First-principles data

According to GGA-PBEsol, rhombohedral Ba2TlKBr6 (#146) has a cell volume per atom of 41.3 Å^3/atom. According to r2SCAN meta-GGA, tetragonal AuCuCs2Cl2Br4 (#139) (uniaxial [100] strain of -1%) has a cell volume per atom of 31.5 Å^3/atom. At the PET-OMat-S (machine-learned potential) level, shandite Sn2Co3S2 shows a cell volume per atom of 15.8 Å^3/atom. As measured, it has a volume of 15.54 Å³/atom (diffraction). At the HSE06+D3 level, orthorhombic CBrN (#59) (under an applied pressure of 1.5 GPa) shows a cell volume per atom of 20.4 Å^3/atom. According to SCAN+rVV10, cubic InAg7 (#225) has a cell volume per atom of 17.3 Å^3/atom. According to GGA-PBEsol, rhombohedral Al4AgNi2 (#166) has a cell volume per atom of 15.7 Å^3/atom. At the OFR2 level, hexagonal calcium iridate (#182) shows a cell volume per atom of 13.4 Å^3/atom. In experiments on CaIrO3 (Cmcm), the volume is 11.34 Å³/atom (diffraction). At the HSE06+D3 level, rhombohedral elemental selenium (#148) shows a cell volume per atom of 29.6 Å^3/atom. As measured, it has a volume of 27.51 Å³/atom (diffraction). At the WC level, cubic WLuF6 (#225) shows a cell volume per atom of 18.0 Å^3/atom. At the HSE06 hybrid DFT level, tetragonal Cu5Co3Ti8 (#99) (remark: doubtful) shows a cell volume per atom of 14.3 Å^3/atom. According to r2SCAN meta-GGA, rhombohedral Ga6InN5As2 (#160) has a cell volume per atom of 14.9 Å^3/atom. At the PET-OMAD-S (machine-learned potential) level, monoclinic Pb7STe6 (#12) shows a cell volume per atom of 32.3 Å^3/atom. According to SevenNet-l3i5 (machine-learned potential), monoclinic Ni4Pd4Fe (#12) has a cell volume per atom of 13.0 Å^3/atom. According to MACE-MPA-0 (machine-learned potential), monoclinic Ge3Si (#12) has a cell volume per atom of 22.5 Å^3/atom. At the GGA-PBEsol level, cubic InGe (#216) shows a cell volume per atom of 28.4 Å^3/atom. According to EAM (force field), hexagonal AlCo2 (#194) has a cell volume per atom of 12.6 Å^3/atom. According to r2SCAN+D3(BJ), triclinic C6H6N2O2Te (#2) has a cell volume per atom of 11.4 Å^3/atom. According to GGA-PBEsol, hexagonal CuPtBa2Sb2 (#187) has a cell volume per atom of 28.7 Å^3/atom. At the r2SCAN meta-GGA level, tetragonal lanthanum orthovanadate (#88) shows a cell volume per atom of 13.5 Å^3/atom. Experiment gives LaVO4 (P21/c) a volume of 13.91 Å³/atom (diffraction). According to HSE06 hybrid DFT, rhombohedral In3ScSr2O8 (#166) has a cell volume per atom of 14.9 Å^3/atom. According to DFT-LDA, Zr3Nb3Ge2Si (P-62m) has a cell volume per atom of 17.8 Å^3/atom. According to PET-MAD-S 1.6 (machine-learned potential), LiAlSe2 (Cm) has a cell volume per atom of 23.2 Å^3/atom. According to GGA-PBEsol, rhombohedral ZnK2Rb2P2 (#166) (uniaxial [1-100] strain of +1.2%) has a cell volume per atom of 35.4 Å^3/atom. At the r2SCAN meta-GGA level, cubic neptunium (#229) shows a cell volume per atom of 17.1 Å^3/atom. Measurements on Np (Pnma) find a volume of 19.22 Å³/atom (diffraction). According to HSE06 hybrid DFT, orthorhombic Li2SiSe3 (#36) has a cell volume per atom of 23.0 Å^3/atom. According to PET-OMAD-S+D3(BJ) (machine-learned potential), monoclinic C2N4O4S3 (#15) (under an applied pressure of 1.5 GPa) has a cell volume per atom of 13.2 Å^3/atom. In the lab, C2N4O4S3 (C2/c) at ambient pressure shows a volume of 15.61 Å³/atom (293 K, diffraction). At the N12 level, tetragonal SnPt6Co (#123) (biaxially strained by -1% in the (001) plane) shows a cell volume per atom of 15.1 Å^3/atom. At the GGA-PBEsol level, trigonal Al2GaAs3 (#156) (biaxially strained by +2.4% in the (0001) plane) shows a cell volume per atom of 23.8 Å^3/atom. At the DFT-LDA level, Fe6InSb (P4/mmm) (+2.4% biaxial strain in the (001) plane) shows a cell volume per atom of 12.7 Å^3/atom. At the r2SCAN meta-GGA level, trigonal Ga5InP2As4 (#156) shows a cell volume per atom of 22.8 Å^3/atom. At the rVV10 level, triclinic C10H22MgN4O16P4 (#2) shows a cell volume per atom of 9.2 Å^3/atom. When C10H22MgN4O16P4 (P-1) is measured, the volume is 9.42 Å³/atom (294 K, diffraction). According to r2SCAN meta-GGA, orthorhombic GaW3Ta2 (#65) has a cell volume per atom of 16.3 Å^3/atom.